DFT results

PBE predicts that rhombohedral CuCrAsI in No. 160 has a lattice constant a of 3.910 Å, a lattice constant c of 20.73 Å, a density of 5.760 g/cm³, a mean distance to the nearest neighbour of 2.453 Å, a shortest distance from I to its first shell of neighbours of 2.690 Å and a longest distance from I to its first shell of neighbours of 2.690 Å.
r2SCAN+D4 predicts that hexagonal lanthanum oxide has a mean electron mass of 1.29 m_e.
r²SCAN predicts that HfVTiO6 in P3m1 (at 5 GPa) has a calculated band gap of 0.00 eV.
PBEsol gives monoclinic V3Se4 in No. 12 ((001) in-plane biaxial strain of +2%) a lattice constant a of 13.34 Å, a lattice constant b of 3.408 Å, a lattice constant c of 6.063 Å, a density of 6.293 g/cm³, a mean distance to the nearest neighbour of 2.477 Å and a shortest distance from V to its first shell of neighbours of 2.423 Å. Experimentally, V3Se4 (C2/m) has a = 13.247, b = 3.463, c = 6.204 Å (single crystal, single-crystal structure refinement, on the paper's own axes).